Simulation summary

Q: What does DFT (r2SCAN) give for Co2B (space group I4/mcm) (remark: doubtful)?
A: The V/N is 8.6 Å³ per atom.
Measurements on it find a volume of 8.85 Å³/atom (diffraction).

Q: What does DFT (LDA) give for B8 BeSe (external pressure of 8 GPa)?
A: The V/N is 13.2 Å³ per atom.

Q: What does BLYP give for IrAuF6 (space group R-3)?
A: The V/N is 16.0 Å³ per atom.

Q: What does DFT (LDA) give for NbO (space group Pm-3m)?
A: The V/N is 11.9 Å³ per atom.
Experiment gives it a volume of 12.44 Å³/atom (diffraction).

Q: What does DFT (PBEsol) give for Mn3Co3Pt2Ni2 (space group P4mm)?
A: The V/N is 11.8 Å³ per atom.

Task: estimate the DFT (PBEsol) result for In4SiS4 (space group Cc) (+1% strain applied along the [010] axis).
Answer: V/N 24.5 Å³ per atom

Q: What does DFT (PBEsol) give for C40 TiSi2 (space group P6_222)?
A: The V/N is 13.8 Å³ per atom.
In the lab, TiSi2 (Fddd) shows a volume of 14.14 Å³/atom (diffraction).

Task: estimate the DFT (r2SCAN) result for LaLi5 (space group F-43m).
Answer: V/N 23.6 Å³ per atom

Task: estimate the DFT (PBEsol) result for Sc2Pd4ZnIn (space group R-3m) (biaxially strained by -0.75% in the (11-20) plane).
Answer: V/N 16.1 Å³ per atom

Task: estimate the DFT (r2SCAN) result for CdNiO2 (space group Pmmm).
Answer: V/N 11.3 Å³ per atom

Task: estimate the PET-MAD-S 1.6 (machine-learned potential) result for In2GaAs3 (space group C2/m) (external pressure of 2 GPa).
Answer: V/N 21.7 Å³ per atom

Task: estimate the PET-OMat-S (machine-learned potential) result for ScTaPt4Ga2 (space group P-6m2).
Answer: V/N 17.1 Å³ per atom